Computed values

Ta2Si (I4/mcm, no. 140) by GGA-PBEsol → electronic density of states near the Fermi level (within about 0.2 eV) 0.556 states/eV per atom, polarization-averaged intraband plasma energy 3.371 eV, in-plane Drude plasma frequency 3.089 eV, intraband plasma energy for polarisation parallel to the c axis 3.873 eV, direction-averaged ρλ 18.33 10⁻¹⁶ Ω m², resistivity–mean free path product in the basal plane 19.85 10⁻¹⁶ Ω m²
fluorite-type AuGa2 by r²SCAN → mean atomic volume 19 A^3/atom [observed: volume 18.57 Å³/atom (diffraction)]
RbSe3Cl (R3m, no. 160) by HSE06@PBE → theoretical band gap 1.9 eV
2H-SiC (P63mc), -1.5% biaxial strain in the (10-10) plane by GGA-PBEsol → E_strain 8.314 meV per atom, mean in-plane stress σ∥ (positive = tensile) -8.697 GPa
LiBGeO4 (I-4), +1.6% biaxial strain in the (001) plane, other dimensions held by GGA-PBEsol → theoretical minimum direct energy gap 4.881 eV
PtBiSe (P2_13, no. 198) by DFT-LDA → electronic density of states near the Fermi level (within about 0.4 eV) 0.423 states/eV per atom
rocksalt CsI by GGA-PBEsol → density 3.860 g cm⁻³, average nearest-neighbor distance 3.823 angstrom, a-axis lattice constant 7.646 angstrom, ⟨d⟩ from the I site to its 6 NNs 3.823 angstrom [observed: a = 7.66 Å (β, rock-salt); CsI (Pm-3m): density 4.53 g/cm³]
BeHgS2 (R3m, no. 160) by PET-OMat-S (machine-learned potential) → wavenumber of the lowest-lying optical phonon at the Brillouin zone centre (negative if imaginary) 61.47 cm-1
HfTiO4 (I41/amd), on the lattice of HfSiO4 by HSE → theoretical minimum direct energy gap 5.771 eV
YB2C2 (P4/mbm) by DFT-LDA → theoretical band gap 0.0 eV [observed: band gap 0 eV (a metal, no gap)]
fluorite-type CoSi2 (Fm-3m, no. 225), under uniaxial strain of +2% in the [110] direction by PET-MAD-S 1.6 (machine-learned potential) → mean atomic volume 13 A^3/atom [observed: unstrained CoSi2 (Fm-3m): volume 12.87 Å³/atom (diffraction)]
Al2AsSb (P-4m2), -1% biaxial strain in the (001) plane by PBEsol+SOC → E_strain 1.554 meV per atom, mean in-plane stress σ∥ (positive = tensile) -0.946 GPa